Computed values

| compound | space group | case | method | remark | result | experiment |
|---|---|---|---|---|---|---|
| tetragonal Rb2ZrCl4Br2 | I4/m, tetragonal | In_Zr defect, 1 in 4 | SCAN0 | - | calculated widest gap near the Fermi level 4.441 eV; largest spin moment on one atom 0.172 μB | undoped Rb2ZrCl4Br2 (alloy, Fm-3m): optical gap 3.78 eV (optical band gap) |
| triclinic CaGe2O5 | - | Pt_Ca defect, 1 in 4 | PET-OMAD-S (machine-learned potential) | - | substitution energy 8.53 eV | - |
| trigonal TiPdTe4 | P-3m1, trigonal | neutral Ti_Pd defect, 24-atom cell | r2SCAN+rVV10 | - | mean outward shift of the defect site's first shell of neighbours 0.069 Å; largest shift of a host atom 0.241 Å | - |
| trigonal Co2AgAl | P3m1, trigonal | - | r2SCAN | - | net magnetic moment 0.91 μB per atom | - |
| trigonal Zr3PdCu2Al3 | P31m, trigonal | - | HSE06 | - | density of states within about 0.4 eV of the Fermi level 0.411 states/eV per atom | - |
| hexagonal Fe3As(0001) surface | P6_3/mmc, hexagonal | 4.2 Å film | r2SCAN+rVV10 | doubtful: it includes the strain energy of another functional's geometry | surface energy 1.64 J/m² | - |
| V6WGe | Pm-3 | - | PBEsol+DMFT | - | largest lasting moment of a d shell in the paramagnet 0.161 μB; largest instantaneous moment of a d shell 1.872 μB | - |
| Ba2Zn | - | (110) film, about 12 Å thick, with Sr for the outermost Ba | r2SCAN | - | work function 2.70 eV | - |
| trigonal ZrTi5C6 | P-3m1, trigonal | - | r2SCAN+SOC | - | density of states within about 0.4 eV of the Fermi level 0.141 states/eV per atom | - |
| ZrTa3Ga2 | Fmm2 | (110) surface, 8.9 Å film | r2SCAN | - | density of states within about 0.2 eV of the Fermi level 0.745 states/eV per atom | - |
| rhombohedral HfRe3S4Te4 | R3m, rhombohedral | neutral Te_Re defect, 24-atom cell | r2SCAN | - | mean outward shift of the defect site's first shell of neighbours 0.283 Å; largest shift of a host atom 0.387 Å | - |
| cotunnite (PbCl2) | - | Ga_Pb defect, 1 in 8 | r2SCAN | - | lattice constant a 7.775 Å; lattice constant b 4.476 Å; lattice constant c 9.173 Å; mean distance from the doped site to its 7 nearest neighbours 2.914 Å; change in volume per atom -0.370 % | - |